Computed values

Formula & Symmetry & System & Functional & Remark & Result & experiment \\
\hline
Si2CGe & P-4m2 & (100) surface, 5.2 Å film & DFT-PBE & - & electronic DOS in a window of about ±0.2 eV centered on the Fermi energy 0.348 states/eV per atom & - \\
InSe & R3m & sheet, 2 layers & TPSS & - & theoretical smallest valence-to-conduction band gap at the same k-point 1.266 eV & bulk InSe (rhombohedral, R3m): smallest direct gap 1.35 eV \\
rhombohedral Y$_{2}$CdP$_{2}$Br$_{2}$ & R3m & Se at the Br position (SeBr) (3-fold site), 12.5% Se & DFT (r2SCAN) & - & unit cell dimension a 8.207 angstrom; cell length c 20.93 angstrom; average distance from the dopant site to its 3 nearest neighbors 2.861 angstrom; lattice volume change on a per-atom basis -1.251 % & - \\
trigonal SnPtSe$_{4}$ & P$\bar{3}$m1 & Fe at the Sn position (FeSn), 1 in 4 & DFT (LDA) & doubtful & electronic DOS in a window of about ±0.4 eV centered on the Fermi energy 0.317 states/eV per atom & - \\
orthorhombic CrNiTe$_{2}$(010) surface & Imm2 & 11.4 Å film & DFT-PBE & - & surface energy γ 0.65 J m⁻² & - \\
Zn2SiO4 & I-42d & In substituting for Si, 1 in 4 & DFT-PBE & doubtful: it includes the strain energy of another functional's geometry & ΔE$_{sub}$ 6.67 eV & - \\
gamma-GaSe & R3m & isolated sheet, 2 layers & rev-vdW-DF2 & - & average nearest-neighbor distance 2.469 angstrom; out-of-plane distance between the outermost atoms 12.86 angstrom; mean interlayer d-spacing 8.040 angstrom & - \\
rhombohedral ordered In$_{0.5}$Ga$_{1.5}$O$_{3}$ & R3 & - & DFT-PBEsol & - & highest phonon frequency at q = 0 for the cell used in the calculation 648.5 cm^-1; energy of mixing ΔE$_{mix}$ (reference states: Ga$_{2}$O$_{3}$ and In$_{2}$O$_{3}$, both in space group R$\bar{3}$c) 21.35 meV per atom & - \\
tetragonal ordered Cs$_{0.5}$Rb$_{0.5}$Cl$_{0.5}$I$_{0.5}$ & P4mm & neutral Cl monovacancy (VCl), 32-atom cell & DFT-PBE & doubtful: the moment doesn't fit the electron count, so bands are partly filled on this k-mesh & theoretical largest spacing between adjacent energy levels near the Fermi level 3.587 eV; theoretical HOMO-LUMO gap 0.000 eV & - \\
cubic ordered Cd$_{0.75}$Hg$_{0.25}$Te & P$\bar{4}$3m & S at the Te position (STe), 1 in 16 & DFT-PBE & doubtful: it includes the strain energy of another functional's geometry & ΔE$_{sub}$ -0.26 eV & - \\
hexagonal YGa$_{2}$ & P6/mmm & Sn at the Ga position (SnGa), 12.5% Sn & DFT-PBE & - & electronic DOS in a window of about ±0.4 eV centered on the Fermi energy 0.385 states/eV per atom & - \\
hcp Pb & P63/mmc & (10-10) surface, 14.9 Å film & rev-vdW-DF2 & - & work function Φ 3.99 eV & Pb (Fm-3m): work function 4.25 eV \\
TiS & P-6m2 & (11-20) surface, 9.6 Å film & PW91 & doubtful: it includes the strain energy of another functional's geometry & surface energy γ 1.73 J m⁻² & - \\
L12 Fe$_{3}$Pt(111) surface & - & 10.6 Å film & MACE-MPA-0 (machine-learned potential) & - & surface energy γ 1.79 J m⁻² & - \\
rhombohedral BeCdSSe(11$\bar{2}$0) surface & R3m & 7.7 Å film & TPSS & - & E$_{vac}$ − E$_{CBM}$ 3.55 eV & - \\
HfZr3Mn8 & P3m1 & - & AM05 & doubtful: it includes the strain energy of another functional's geometry & enthalpy of formation -0.25 eV atom⁻¹ & - \\